First-principles data

HSE06 gives TlI (Fm$\bar{3}$m) a calculated band gap of 2.65 eV. Measurements on TlI (Cmcm) find a band gap of 2.8 eV. PBE predicts that MoHfO$_5$ (Pm) (biaxially strained by -1.5% in the (001) plane) has a calculated band gap of 0.83 eV. PBE predicts that cubic HfSrO$_3$ (Pm$\bar{3}$m) (external pressure of 8 GPa) has a calculated band gap of 3.82 eV. In the lab, HfSrO3 (cubic perovskite, Pm-3m) at ambient pressure shows a band gap of 6.1 eV. r²SCAN gives Mo$_4$Ti (R$\bar{3}$m) (external pressure of 2 GPa) a calculated band gap of 0.00 eV. HSE06@PBE gives ZnCd$_5$SSe$_5$ (Cm) (uniaxial ε_[010] = +2.4%, ε$_⊥$ = 0) a calculated band gap of 1.40 eV. PBE gives PbCsCl$_2$I (Pmmm) a calculated band gap of 2.67 eV. HSEsol predicts that Ga$_3$GdO$_6$ (Cm) (keeping the InGa$_3$O$_6$ lattice) has a calculated band gap of 3.56 eV. PBEsol predicts that Nb$_2$B (P$\bar{3}$m1) has a calculated band gap of 0.00 eV. HSE06@PBE predicts that TaLi$_2$SbO$_6$ (R$\bar{3}$) has a calculated band gap of 4.67 eV. GW (G0W0@PBE) predicts that Al$_2$O$_3$ (R$\bar{3}$) (-1% strain applied along the [0001] axis) has a calculated band gap of 8.60 eV. Measurements on unstrained Al2O3 (phase not stated) find a band gap of 8.85 eV (perpendicular orientation). PBEsol predicts that BNbSi2 (R3m) (at 8 GPa) has a calculated band gap of 0.00 eV. GW (G0W0@PBE) gives berndtite (SnS$_2$) (P$\bar{3}$m1) a calculated band gap of 2.13 eV. As measured, SnS2 (P-3m1) has a band gap of 2.28 eV (single crystal, XPS and inverse photoemission). GW (G0W0@PBE) gives ordered Sc$_{0.5}$In$_{0.25}$Al$_{0.25}$N (P2/m) a calculated band gap of 2.54 eV. PBE gives SnPS3 (P21/c) (+1.5% biaxial strain in the (001) plane, other dimensions held) a calculated band gap of 1.86 eV. HSE06 gives a sheet of HfSeTe (+6% biaxial strain in its plane) a calculated band gap of 1.07 eV. PBE gives Ru$_2$TaTi (P4/mmm) (+0.5% strain applied along the [001] axis) a calculated band gap of 0.00 eV. HSEsol predicts that PrH$_3$O$_3$ (P6$_3$/m) has a calculated band gap of 4.27 eV. PBE predicts that arsenopyrite FeAsS has a calculated band gap of 0.82 eV. In the lab, it shows a band gap of 0.78 eV. HSE06 gives ordered Sc$_{0.5}$Ga$_{0.5}$N (P3m1) a calculated band gap of 3.47 eV. PBE predicts that a nanosheet of ordered W$_{0.5}$Mo$_{0.5}$SSe has a calculated band gap of 1.62 eV. PBEsol gives a nanosheet of ZrAsBr (uniaxial ΔL/L$_0$ = -1.2% along the in-plane direction orthogonal to a shortest lattice vector) a calculated band gap of 1.51 eV. PBE+D3(BJ) predicts that GaAg$_2$Sr (R$\bar{3}$m) has a calculated band gap of 0.00 eV. HSE06@PBE gives ordered WS$_{0.25}$Se$_{1.75}$ (P3m1) (uniaxial ε_[11$\bar{2}$0] = -3%, ε$_⊥$ = 0) a calculated band gap of 1.14 eV. HSE06@PBE gives HfAl$_2$CaO$_6$ (Imm2) a calculated band gap of 6.01 eV.